## AgGaSeTe (space group Cc), biaxially strained by +2.4% in the (001) plane
PW91 results
remark: doubtful: the gap is so narrow that the bands may be inverted
hole mass (harmonic mean over directions): 0.081 m_e

## CaLi2 (space group I4/mmm)
PET-OMat-S (machine-learned potential) results
remark: without LO-TO splitting
top optical phonon: 307 cm-1

## C, 2D slab
r²SCAN results
remark: doubtful
work function: 4.27 eV

## Ta3Mo2C5 (space group Immm), -1% biaxial strain in the (100) plane
PBE results
volume: 10.8 Å³/atom

## Sc2RuFeO6 (space group R3)
r²SCAN results
calculated band gap: 0.00 eV

## MoP2 (space group P63/mmc)
PBEsol results
volume: 14.8 Å³/atom

## ZrGeSiO6 (space group P2)
PBEsol results
remark: doubtful: it includes the strain energy of another functional's geometry
energy of formation: -2.47 eV/atom

## BaSrHfTiO6 (space group Pmm2)
PBE results
volume: 13.8 Å³/atom

## willemite-II Si3N4
HSE06@PBE results
calculated band gap: 5.50 eV
lab value: Si3N4 (amorphous): band gap 5.0 eV (approximate value)

## CsRbGe2Br6 (space group Pm)
LDA results
calculated smallest direct gap: 3.139 eV

## TiPdAgGa (space group F-43m)
PET-MAD-S 1.6 (machine-learned potential) results
remark: without LO-TO splitting
top optical phonon: 225 cm-1

## PtMoSe3Te (space group P3m1)
rev-vdW-DF2 results
energy of formation: -0.17 eV/atom

## NbBSi2 (space group R3m), biaxially strained by +1.5% in the (0001) plane
PET-OMAD-S (machine-learned potential) results
volume: 13.6 Å³/atom

## BiSbS3, 2D slab, +0.75% in-plane uniaxial strain perpendicular to the shortest lattice vector
PBEsol results
remark: doubtful
electron affinity: 5.32 eV

## B8N7P (space group Pm), uniaxial [010] strain of +0.8%
PET-MAD-S 1.6 (machine-learned potential) results
energy relative to the unstrained cell: 0.918 meV/atom
uniaxial stress, positive in tension: 5.430 GPa

## HfWN2 (space group P-3m1)
PBEsol results
remark: doubtful
mean Fermi velocity: 4.077 10⁵ m/s

## GaAlO3 (space group R3c), +3% [0001] uniaxial strain, lateral dimensions fixed
LDA results
calculated band gap: 3.49 eV
lab value: GaAlO3 (alloy, R-3c): band gap 6.45 eV (film, XPS energy-loss onset)

## MoSeTe (space group R3m)
r2SCAN+D3(BJ)-ATM results
energy of formation: -0.50 eV/atom

## Fe6CoPt (space group P4/mmm)
MACE-MPA-0 (machine-learned potential) results
volume: 12.4 Å³/atom

## layered perovskite Sr2TiO4
PBE results
remark: without LO-TO splitting
top optical phonon: 537 cm-1
lab value: highest zone-centre phonon 578 cm⁻¹ (powder, Raman)

## CaGa4O7 (space group C2/c)
PET-OMAD-S+D3(BJ) (machine-learned potential) results
volume: 13.3 Å³/atom
lab value: volume 13.36 Å³/atom (diffraction)

## SnPbSTe (space group R3m)
PBEsol results
volume: 28.2 Å³/atom

## CrN (space group P63/mmc)
PBE results
density of states within about 0.2 eV of the Fermi level: 0.725 states/eV per atom

## ordered Hf0.5Zr0.5N (space group C2/m), uniaxial [001] strain of -1.5%
PET-MAD-S 1.6 (machine-learned potential) results
volume: 11.7 Å³/atom